Calculated properties

Crystal  Symmetry  System  Method  Remark  Result  measured
tetragonal CsInTe2  I4/mcm  -  HSE  -  net spin moment 0.0 μB/atom  -
K2MnCl6  Fm-3m  -  r2SCAN+U  -  density 2.51 g/cm3; formation energy ΔE_cp relative to the most competing phases -48 meV/atom  density = 2.56 g/cm³ (K2PtCl6 type, powder, X-ray density)
orthorhombic VOCl  Pmmn  -  r2SCAN+U  -  maximum local magnetic moment 1.52 μ_B; saturation magnetization 0.00 T; energy change from FM to the most stable non-FM ordering -11 meV per magnetic atom  ordered moment = 1.3 μB (for V, 2 K, neutron powder diffraction)
tetragonal Sc3Zr2Ru2Al3  P4/mmm  spin-restricted  r²SCAN  -  formation enthalpy -0.6 eV per atom  -
Li2CuO2(O2)  C2/m  -  GGA-PBE  -  net spin moment 0.1 μB/atom  -
rhombohedral ErFe3(BO3)4  R32  -  GGA-PBE  4f moments left out  maximum local magnetic moment 3.79 μ_B; saturation magnetization 0.00 T; energy change from FM to the most stable non-FM ordering -87 meV per magnetic atom  -
monoclinic CoAs2  P2_1/c  -  GGA-PBE  -  formation enthalpy -0.3 eV per atom  formation enthalpy = -92.1 kJ/mol
orthorhombic Ba3Fe2O7  Cmce  -  r2SCAN+U  -  formation enthalpy -2.3 eV per atom  -
spinel ZnGa2O4  Fd-3m  -  r2SCANh  -  net spin moment 0.0 μB/atom  -
monoclinic CsKFe2S4  C2  element: Fe  PBEsol+U+V  -  mean linear-response U 5.28 eV; metal–ligand Hubbard ⟨V⟩ (LR) 0.46 eV; d character of the VBM (PBEsol+U+V) 8 %  -
tetragonal LiZnIn2P3  I-4m2  -  HSE  -  computed smallest direct band-gap energy E_g,dir 1.57 eV  -
Mn2(CO3)(SO3)  Pmc21  -  r2SCAN+U  -  formation enthalpy -1.7 eV per atom  -
K2FeIO6  Fm-3m  -  GGA-PBE  -  computed band gap E_g 0.3 eV  -
half-Heusler HfPtPb  -  -  HSE  -  computed band gap E_g 1.0 eV  -
MnFeScTe3  P-6c2  -  r²SCAN  -  formation enthalpy -0.6 eV per atom  -
trigonal NdAgTe2  P-3m1  -  HSEsol  4f levels left out  computed band gap E_g 0.8 eV  -
rhombohedral MgVO2  R-3m  -  r2SCAN+rVV10  -  net spin moment 0.0 μB/atom  -
rhombohedral PbO  R3m  -  HSE06+D3  -  computed band gap E_g 0.9 eV  PbO (litharge (α, tetragonal), P4/nmm): band gap = 1.9 eV
orthorhombic Y3Cu4Si4  Immm  -  GGA-PBE  -  net spin moment 0.0 μB/atom  -
beta-BaZn2As2  I4/mmm  -  HSEsol  -  volume 22 A^3/atom  BaZn2As2 (Pnma): volume = 23.19 Å³/atom (diffraction)
monoclinic Na(HF)2F·H2O  Cc  -  r2SCAN+rVV10  -  computed ΔE (lowest direct gap − fundamental gap, free-standing 1L) 0.02 eV; monolayer ionization potential 8.30 eV; vacuum level difference across the freestanding monolayer 0.00 eV; computed band gap shift of the free-standing single layer relative to the bulk 0.54 eV; net magnetic moment per unit area of a freestanding monolayer 0 μB per nm²  -
trigonal SrGeTeO6  P312  -  GGA-PBE  -  volume 14 A^3/atom  volume = 13.34 Å³/atom (diffraction)
Mn2FeBe3  C2/m  -  r²SCAN  -  density 5.44 g/cm3; formation energy ΔE_cp relative to the most competing phases 60 meV/atom; energy of cohesion 3.87 eV per atom; D(E_F) 0.34 per eV per atom  -
romarchite (SnO)  -  -  r2SCAN+U  -  formation enthalpy -1.4 eV per atom  formation enthalpy = -280.7 kJ/mol, or -1.455 eV/atom (298 K)